First-principles data

Formula  Space group  Functional  Remark  E_form [eV/atom]  observed
AuAgBr₂  R3m  DFT-PBEsol  -  -0.13  -
MgGeO₂  P4mm  rev-vdW-DF2  -  -1.81  -
ringwoodite (dimagnesium silicate)  -  DFT-PBEsol  -  -2.88  formation enthalpy -3.15 eV/atom (298.15 K)
Sc₂AgCu  P4mm  DFT-PBEsol  -  -0.15  -
PdAg2Sn  Fm-3m  RPBE  -  -0.07  -
AlB₂As₃  P-6m2  optB88-vdW  -  0.23  -
ordered InSe₀.₅S₀.₅  Pm  r²SCAN+rVV10  doubtful: it includes the strain energy of another functional's geometry  -0.69  -
TbFe₄P₁₂  Im-3  DFT-PBE  -  -0.62  -
TaVSi₂  R-3m  revPBE  doubtful: it includes the strain energy of another functional's geometry  0.00  -
Li₈NbO₆  R-3  DFT-r2SCAN  doubtful: it includes the strain energy of another functional's geometry  -2.17  -
Ta2Nb3C5  Amm2  DFT-PBE  -  -0.21  -
NbWSe₃Te  P3m1  DFT (LDA)  -  -0.60  -